DFT results

Formula & Symmetry & Case & Functional & Remark & Result & expt. \\
\hline
PtSnSe4 & P2/m & - & DFT-PBE & doubtful & electronic DOS in a window of about ±0.2 eV centered on the Fermi energy 0.089 states/eV per atom & - \\
Cr3Se4 & - & nanosheet & WC & - & electronic DOS in a window of about ±0.2 eV centered on the Fermi energy 0.474 states/eV per atom; spin polarization ratio near the Fermi energy 90.50 %; maximum site-projected spin moment 3.325 μ_B & - \\
Mn2GdGe2 & I4/mmm & - & DFT (r2SCAN) & - & electronic DOS in a window of about ±0.2 eV centered on the Fermi energy 0.573 states/eV per atom; spin polarization ratio near the Fermi energy -18.88 %; maximum site-projected spin moment 6.844 μ_B & ordered moment 7 μB (polycrystal, for Gd, 5 K, hot-neutron powder diffraction) \\
fcc Ti & - & - & DFT-PBEsol & - & electronic DOS in a window of about ±0.2 eV centered on the Fermi energy 1.724 states/eV per atom; ⟨vF⟩ 3.390 10⁵ m/s & - \\
Ga2InPSb2 & I-4m2 & in the InGa2PAs2 lattice & DFT-PBEsol & doubtful & electronic DOS in a window of about ±0.2 eV centered on the Fermi energy 0.034 states/eV per atom & - \\
AuCoGeSi & Pmn21 & under biaxial strain of -3.6% in the (010) plane, other dimensions fixed & rev-vdW-DF2 & - & electronic DOS in a window of about ±0.2 eV centered on the Fermi energy 0.334 states/eV per atom & - \\
Pb2HfNbO6 & P4/mmm & -1.5% biaxial strain in the (001) plane & optB88-vdW & - & electronic DOS in a window of about ±0.2 eV centered on the Fermi energy 0.373 states/eV per atom; mean in-plane stress σ∥ (positive = tensile) -5.702 GPa & - \\
IrSi2 & Fm-3m & ε_[001] = -1.2%, uniaxial & AM05 & - & electronic DOS in a window of about ±0.2 eV centered on the Fermi energy 0.342 states/eV per atom; ⟨vF⟩ 8.145 10⁵ m/s & - \\
ZrMoC2 & P4/mmm & - & DFT (LDA) & - & electronic DOS in a window of about ±0.2 eV centered on the Fermi energy 0.422 states/eV per atom; ⟨vF⟩ 6.266 10⁵ m/s & - \\
GeHg2SnO5 & P3m1 & - & WC & - & electronic DOS in a window of about ±0.2 eV centered on the Fermi energy 0.153 states/eV per atom & - \\
hexagonal close-packed Lu & - & +3% (0001) biaxial strain & DFT (r2SCAN) & - & electronic DOS in a window of about ±0.2 eV centered on the Fermi energy 1.679 states/eV per atom; ⟨vF⟩ 3.001 10⁵ m/s; mean in-plane stress σ∥ (positive = tensile) 3.079 GPa & - \\
Zr3CN & R-3 & - & DFT (r2SCAN) & - & electronic DOS in a window of about ±0.2 eV centered on the Fermi energy 0.696 states/eV per atom & - \\